Simulation summary

Task: estimate the PBEsol+D3(BJ) result for Zn2OS (I-42d) (remark: doubtful: it includes the strain energy of another functional's geometry).
Answer: enthalpy of formation -1.10 eV per atom

Task: estimate the MACE-MPA-0 (machine-learned potential) result for KNaAsH (P3m1).
Answer: Voigt–Reuss–Hill shear modulus 7.75 GPa, Young's modulus (Voigt–Reuss–Hill average) 20.50 GPa, stiffness matrix element C11 39.87 GPa, stiffness matrix element C12 21.47 GPa, stiffness matrix element C13 8.30 GPa and stiffness matrix element C33 26.55 GPa

Q: What does AM05 give for La6Cu3Ni (Amm2)?
A: The mean density of states in a window of roughly ±0.2 eV centred on EF is 1.095 states/eV per atom.

Q: What does DFT-PBEsol give for Sc2InAlN4 (R-3m)?
A: The Debye temperature (elastic) is 713.2 K.

Task: estimate the DFT-r2SCAN result for ordered Ti2.5Hf0.5Sb (P-4m2).
Answer: enthalpy of formation -0.39 eV per atom

Experiment gives Cd0.25Zn0.75S (alloy, P63mc) a band gap of 3.2 eV (film, optical absorption).
Task: estimate the DFT-r2SCAN result for Zn3CdS4 (P-43m).
Answer: calculated electronic band gap 2.30 eV

Q: What does PBEsol+DMFT give for MnCoPtNi (Pmmm) (+1.5% biaxial strain in (001), no Poisson relaxation)?
A: The largest paramagnetic-state d-shell local moment at long times is 3.784 Bohr magnetons and the maximum equal-time d-shell moment is 3.908 Bohr magnetons.

Task: estimate the DFT-r2SCAN result for Rb2LuGaBr5Cl (P1) (remark: doubtful: the cell and its end members may not have kept one structure).
Answer: ΔE_mix vs. R-3 Rb2LuGaBr6 and R-3 Rb2LuGaCl6 -3.057 meV/atom

Task: estimate the DFT-r2SCAN result for MgSnO3 (R-3c).
Answer: volume per atom 11.5 Å3/atom

Q: What does DFT-PBEsol give for LaW2Ge2C (P4/mmm)?
A: The mean density of states in a window of roughly ±0.4 eV centred on EF is 0.465 states/eV per atom and the highest Gamma-point phonon wavenumber of the calculated cell is 736.5 cm-1.

Task: estimate the bond-order (force field) result for sphalerite-type CdTe (shear strain of +3.38% between the [001] and [110] directions).
Answer: E_strained − E_unstrained 2.400 meV/atom and τ_shear 0.667 GPa

Q: What does DFT-HSE06 give for MgZrCuAg (F-43m) (keeping the MgZrAuAg lattice)?
A: The mean density of states in a window of roughly ±0.2 eV centred on EF is 0.416 states/eV per atom and the average Fermi velocity is 5.198 10⁵ m/s.

Q: What does DFT (LDA) give for CaRuIrSi2 (I-4m2)?
A: The mean density of states in a window of roughly ±0.2 eV centred on EF is 0.487 states/eV per atom.

When unstrained K2AgSb (C2221) is measured, the volume is 33.97 Å³/atom (diffraction).
Task: estimate the DFT (LDA) result for K2AgSb (Cmcm) (-1.5% uniaxial strain along [100]).
Answer: volume per atom 30.9 Å3/atom

Task: estimate the DFT-PBEsol result for MgScAuPt (P4mm) (keeping the MgScIrPt lattice).
Answer: phonon contribution to the basal-plane electrical resistivity at 300 K 12.54 μΩ-cm, ρc (phonon-limited, 300 K) 11.96 μΩ-cm, EPC constant λ 0.429 and electron mean free path at 300 K 8.426 nm

Task: estimate the rSCAN result for Rh5Ir (P4/mmm).
Answer: volume per atom 13.8 Å3/atom

Q: What does WC give for Cs4TlF5 (I4)?
A: The enthalpy of formation is -2.44 eV per atom.

Q: What does PBEsol+DMFT give for MgGa2TiO6 (R3)?
A: The largest paramagnetic-state d-shell local moment at long times is 0.000 Bohr magnetons and the maximum equal-time d-shell moment is 1.148 Bohr magnetons.

Task: estimate the DFT-r2SCAN result for WTiSiGe3 (Cm).
Answer: electron-phonon resistivity at 300 K 14.6 μΩ-cm

Task: estimate the DFT-r2SCAN result for Al6PAs2Sb3 (P3m1).
Answer: volume per atom 25.7 Å3/atom

Q: What does DFT-HSE06 give for Sc2CSe (P63/mmc) (keeping the Y2CSe lattice)?
A: The calculated electronic band gap is 0.50 eV.

Task: estimate the DFT-PBEsol result for K4CdP2 (R-3m).
Answer: stiffness matrix element C13 8.36 GPa, stiffness matrix element C33 42.68 GPa, stiffness matrix element C44 5.84 GPa, Poisson's ratio (Voigt–Reuss–Hill average) 0.288, polycrystalline longitudinal sound velocity 3.625 km/s and polycrystalline transverse sound velocity 1.979 km/s

Q: What does DFT-PBEsol give for ScHfAg4 (P4/mmm)?
A: The enthalpy of formation is -0.21 eV per atom.

Task: estimate the DFT-HSE06 result for Tl3BiSe4 (I4/mmm).
Answer: volume per atom 28.4 Å3/atom

Q: What does DFT-PBEsol give for Ca3PbS4 (P4/mmm)?
A: The polycrystalline transverse sound velocity is 3.038 km/s and the Debye temperature (elastic) is 351.2 K.

Task: estimate the DFT-PBEsol result for double half-Heusler Ti2Ni2InSb.
Answer: stiffness matrix element C44 67.59 GPa, Poisson's ratio (Voigt–Reuss–Hill average) 0.278, polycrystalline longitudinal sound velocity 5.598 km/s, polycrystalline transverse sound velocity 3.106 km/s and Debye temperature (elastic) 401.9 K

Task: estimate the DFT-r2SCAN result for L12 TaRh3 (Pm-3m).
Answer: enthalpy of formation -0.65 eV per atom

When unstrained ZnSnSb2 (chalcopyrite, I-42d) is measured, the band gap is 0.4 eV.
Q: What does DFT-HSE06 give for chalcopyrite ZnSnSb2 (-1% strain applied along the [110] axis)?
A: The calculated minimum direct band gap is 0.463 eV.

Task: estimate the SevenNet-0 (machine-learned potential) result for ZrTi5O3 (P31m).
Answer: Voigt–Reuss–Hill shear modulus 68.11 GPa, Young's modulus (Voigt–Reuss–Hill average) 182.2 GPa, highest Gamma-point phonon wavenumber of the calculated cell 423.1 cm-1, ΔE_mix vs. P-3m1 Ti2O and P-3m1 Zr2O -14.04 meV/atom, Poisson's ratio (Voigt–Reuss–Hill average) 0.338 and polycrystalline longitudinal sound velocity 7.145 km/s

Q: What does DFT-r2SCAN give for Ru2CuAl (Fm-3m)?
A: The density is 9.367 g cm⁻³, the average nearest-neighbor distance ⟨dNN⟩ is 2.564 Å, the a-axis lattice constant is 5.920 Å and the average nearest-neighbor distance at the 12-coordinate Ru site is 2.696 Å.

Q: What does PBE0 give for MgY2ZrN4 (I-42m) (keeping the MgIn2ZrN4 lattice)?
A: The calculated electronic band gap is 3.61 eV.

Q: What does B3LYP give for ordered Ba0.5Sr0.5Te (R3m)?
A: The calculated minimum direct band gap is 3.380 eV.